DFT results

K2CaC2O6 (space group R-3m), +3% uniaxial strain along [1-100] | PBEsol+D3 | electron effective mass m* 1.17 m_e
lutetium tantalate (space group #115), at a pressure of 5 GPa | PBE | average volume per atom 11.2 A^3/atom; vs lab value: LuTaO4 (P2/c) at ambient pressure: volume = 11.92 Å³/atom (diffraction)
S4 Sn1 W1 (space group #187), +2.4% (0001) biaxial strain | r²SCAN (remark: doubtful: the gap is so narrow that the bands may be crossed or inverted) | calculated min. direct gap 1.169 eV
Cd3 Se4 Zn1 (space group #4), [001] axis strained uniaxially by +0.5% | HSE06@PBE | calculated E$_{gap}$ 1.55 eV